Computed values

Task: estimate the r²SCAN+rVV10 result for Ru<sub>5</sub>CoTa<sub>2</sub> (space group I4/mmm, No. 139).
Answer: average DOS within approximately ±0.4 eV of the Fermi level 1.060 states/eV per atom

Q: What does PBEsol give for ZrMgLi<sub>2</sub>Se<sub>4</sub> (space group P2/m, No. 10)?
A: The effective mass of electrons is 0.32 m_e.

Q: What does BEEF-vdW give for AlZnCu<sub>4</sub> (space group C2/m, No. 12) (ε<sub>biax</sub> = -1.5% in the (100) plane)?
A: The average DOS within approximately ±0.2 eV of the Fermi level is 0.274 states/eV per atom, the energy difference ΔE with respect to the unstrained lattice is 3.544 meV per atom and the mean in-plane stress (negative in compression) is -2.567 GPa.

Q: What does MACE-MPA-0 (machine-learned potential) give for CdMg<sub>3</sub>O<sub>4</sub> (space group Imm2, No. 44)?
A: The wavenumber of the lowest-lying optical phonon at the Brillouin zone centre (negative if imaginary) is 114.1 cm⁻¹.

Task: estimate the r2SCAN result for Al<sub>5</sub>CuHf (space group P4/mmm, No. 123).
Answer: average volume per atom 16.4 Å3/atom

Task: estimate the PET-OMat-S (machine-learned potential) result for Al<sub>2</sub>In<sub>5</sub>As<sub>7</sub> (space group R3m, No. 160).
Answer: Hill shear modulus 28.39 GPa, Hill Young's modulus E<sub>H</sub> 72.23 GPa, elastic modulus C<sub>11</sub> 95.17 GPa, elastic modulus C<sub>12</sub> 33.78 GPa, elastic modulus C<sub>13</sub> 28.31 GPa and elastic modulus C<sub>33</sub> 103.9 GPa

Q: What does HISS give for Ca<sub>2</sub>P (space group R-3m, No. 166)?
A: The average DOS within approximately ±0.4 eV of the Fermi level is 0.397 states/eV per atom.

Q: What does r2SCAN give for Cu2MnSiSe4 (space group Fmm2)?
A: The effective mass of electrons is 0.32 m_e.

Task: estimate the HISS+SOC result for AuRb<sub>2</sub>H<sub>5</sub> (space group I4mm, No. 107) (ε<sub>biax</sub> = +1.2% in the (001) plane).
Answer: wavenumber of the lowest-lying optical phonon at the Brillouin zone centre (negative if imaginary) 61.46 cm⁻¹

Task: estimate the HSE06 result for chromium tetraboride (CrB<sub>4</sub>) (space group Immm, No. 71) (+1.6% strain along [100], no Poisson relaxation).
Answer: wavenumber of the lowest-lying optical phonon at the Brillouin zone centre (negative if imaginary) 364.4 cm⁻¹

Task: estimate the PBEsol+DMFT result for CoCsO<sub>2</sub> (space group P4/nmm, No. 129) (remark: not the ground state).
Answer: largest long-lived d-shell local moment in the paramagnetic state 3.683 Bohr magnetons and instantaneous d-shell moment (maximum over sites) 3.719 Bohr magnetons

Task: estimate the HSE06 result for Cd<sub>2</sub>Au<sub>2</sub>YMg (space group P-3m1, No. 164) (ε<sub>biax</sub> = +0.5% in the (0001) plane).
Answer: wavenumber of the lowest-lying optical phonon at the Brillouin zone centre (negative if imaginary) 48.88 cm⁻¹

Task: estimate the HSE06 result for B<sub>2</sub>NP (space group I-42d, No. 122).
Answer: calculated minimum direct band gap 3.350 eV

Q: What does r2SCAN give for Li2MgZnAs2 (space group P-4m2) (2 + 2 superlattice)?
A: The κ<sub>l</sub>,avg (300 K) is 5.091 W/mK, the phonon thermal conductivity κ<sub>ph</sub> in the plane normal to c at 300 K is 5.726 W/mK, the c-axis κ<sub>lat</sub> at 300 K is 3.821 W/mK and the average κ<sub>L</sub> at 300 K (isotopically pure) is 5.241 W/mK.

Q: What does r2SCAN give for AlAg<sub>2</sub> (space group Cm, No. 8) (remark: without LO-TO splitting)?
A: The top zone-centre optical mode is 256 cm⁻¹.

Q: What does optB88-vdW give for Mg<sub>2</sub>SrS<sub>3</sub> (space group P-3m1, No. 164) (lattice fixed to that of CaMg<sub>2</sub>S<sub>3</sub>)?
A: The calculated minimum direct band gap is 3.139 eV.

Q: What does r²SCAN0 give for LiO (space group P-6m2) (+4.5% shear strain between [0001] and [11-20])?
A: The calculated minimum direct band gap is 5.840 eV.
Measurements on unstrained LiO (P63/mmc) find an optical gap of 3.0 eV (powder, 295 K, UV/Vis diffuse reflectance).

Task: estimate the LDA result for NbTa<sub>2</sub>MoC<sub>4</sub> (space group Pmmm, No. 47).
Answer: average DOS within approximately ±0.2 eV of the Fermi level 0.400 states/eV per atom

Q: What does r2SCAN give for Ge3P4 (space group P31c) (remark: doubtful)?
A: The mean electronic dielectric constant ε<sub>∞</sub> is 14.07 and the mean long-wavelength refractive index is 3.750.

Q: What does SevenNet-l3i5 (machine-learned potential) give for VCrPt4 (space group Pmmm) (-3% uniaxial strain along [010])?
A: The energy difference ΔE with respect to the unstrained lattice is 2.156 meV per atom and the uniaxial stress σ (positive in tension) is -1.348 GPa.

Task: estimate the MACE-MPA-0 (machine-learned potential) result for AlVW (space group P3m1).
Answer: formation enthalpy -0.11 eV/atom

Q: What does rVV10 give for NbOClBr<sub>2</sub> (space group C2, No. 5)?
A: The average volume per atom is 25.1 Å3/atom.

Q: What does LDA give for CuNiSr<sub>2</sub>P<sub>2</sub> (space group P-6m2, No. 187)?
A: The average DOS within approximately ±0.2 eV of the Fermi level is 0.406 states/eV per atom.

Q: What does DD-RSH-CAM+SOC give for Cu<sub>4</sub>Lu<sub>4</sub>O<sub>4</sub>SSe<sub>3</sub> (space group P4mm, No. 99) (lattice fixed to that of La<sub>4</sub>Cu<sub>4</sub>O<sub>4</sub>SSe<sub>3</sub>)?
A: The calculated band gap is 2.07 eV.